Calculated properties

| crystal | space group | system | method | result | experiment |
|---|---|---|---|---|---|
| (110)-oriented cubic SrH$_{2}$ surface | Fm$\bar{3}$m | 10.4 Å slab | HSE06@PBE | calculated smallest direct gap 2.414 eV | - |
| Ba2TaSnO6 | Fm-3m | - | PW91 | density of states within about 0.4 eV of the Fermi level 0.174 states/eV per atom | - |
| Al3SbP2 | Cc | neutral P vacancy (site 2 of 2), 36-atom cell | r2SCAN | net spin moment of the cell 0.997 μB; largest spin moment on one atom 0.083 μB | - |
| Co2GeSi | C2/m | (100) surface, 17.3 Å film | r2SCAN | density of states within about 0.2 eV of the Fermi level 0.550 states/eV per atom | - |
| AgCuAl2O4 | P-6m2 | (11-20) surface, 4.4 Å film | PBE+D4 | electron affinity 3.6 eV | - |
| tetragonal Fe$_{5}$Co$_{2}$Pd$_{3}$ | P4/mmm | - | PBEsol | magnetic moment 1.9 μB/atom | - |
| RuRhAl$_{2}$ | - | (110) slab, thickness ≈ 10 Å | PW91 | work function 4.8 eV | - |
| (10$\bar{1}$0)-oriented wurtzite ZnTe surface | P6$_{3}$mc | 7.5 Å slab | RPBE+D3 | calculated band gap 1.8 eV | ZnTe (P63mc): band gap 2.3 eV (nanostructure, micro-photoluminescence of single nanowires at room temperature) |
| LaCu2Ge2 | I4/mmm | (100) surface, 8.5 Å film | rev-vdW-DF2 | density of states within about 0.2 eV of the Fermi level 0.542 states/eV per atom | - |
| rhombohedral MgZnSi$_{2}$O$_{6}$ | R3 | Ga at the Si position (site 2 of 2), 25% Ga substitution | PBE | lattice constant a 4.873 Å; lattice constant c 13.86 Å; mean distance from the doped site to its 6 nearest neighbours 1.981 Å; change in volume per atom 3.273 % | - |
| orthorhombic Nb$_{4}$W$_{2}$Ta$_{3}$Mo | Amm2 | - | r2SCAN | density 13.25 g/cm³; mean distance to the nearest neighbour 2.771 Å; lattice constant a 3.243 Å; lattice constant b 4.615 Å; lattice constant c 23.08 Å; mean distance from Mo to its 8 nearest neighbours 2.781 Å | - |
| (11$\bar{2}$0)-oriented hexagonal NaAuTe surface | P6$_{3}$/mmc | 7.1 Å slab | PBE | surface energy 0.2 J/m2 | - |
| (110)-oriented tetragonal NbNO surface | I4$_{1}$md | 7.0 Å slab | LAK | calculated band gap 2.2 eV | NbNO (P21/c): band gap 2.1 eV (film) |
| rhombohedral SnCdSeTe | R3m | neutral Te-site vacancy, 28-atom supercell | PBEsol | density of states within about 0.4 eV of the Fermi level 0.208 states/eV per atom | - |
| (11$\bar{2}$0)-oriented rhombohedral Pb$_{2}$SSe surface | R3m | 4.2 Å slab | HSE06@PBE | calculated smallest direct gap 2.422 eV | bulk PbS0.5Se0.5 (alloy, Fm-3m): band gap 0.33 eV (300 K) |
| trigonal Ge$_{2}$Sb$_{2}$S$_{5}$ | P$\bar{3}$m1 | 2D sheet, 1 ML | rev-vdW-DF2 | mean distance to the nearest neighbour 2.688 Å; height between the outermost atoms 12.81 Å; lattice constant a 3.865 Å | - |